crystal	symmetry	method	atomic volume [A^3/atom]	experimental value
β-Sn	-	DFT (PBE)	28.4	volume = 27.06 Å³/atom (298 K, diffraction)
monoclinic Ga4AlAsP3Sb	Cm	DFT (PBEsol)	22.2	-
alpha-SnSe	Pnma	rev-vdW-DF2	27.3	SnSe (Fm-3m): volume = 27.27 Å³/atom (diffraction)
w-BN	P63mc	PET-MAD-S 1.6 (machine-learned potential)	5.9	BN (F-43m): volume = 5.91 Å³/atom (diffraction)
trigonal WTiN2	P-3m1	DFT (PBEsol)	9.7	-
rhombohedral Ti4PdPt3SnSi3	R3m	r2SCAN meta-GGA	17.5	-
In3Al2Sb5	Imm2	DFT (PBE)	33.8	-
orthorhombic Ba3SrS6	Imm2	PBEsol+D3(BJ)	25.7	-
Sc2GeSiO7	Cm	r2SCAN meta-GGA	12.0	-
monoclinic PtNiGeSi	P21/m	MACE-MPA-0 (machine-learned potential)	14.6	-
orthorhombic ZrPtSi	Pnma	DFT (PBE)	16.5	volume = 16.17 Å³/atom (295 K, diffraction)
orthorhombic Al2In2P2AsSb	Pmm2	DFT-LDA	24.9	-
trigonal MgSiN2	P3m1	DFT (PBE)	11.1	-
monoclinic BiSb3Se2S4	Pm	rev-vdW-DF2	25.7	-
wurtzite AlP	-	r2SCAN meta-GGA	20.5	-
tetragonal Mg2AgAu	P4/mmm	r2SCAN meta-GGA	17.6	-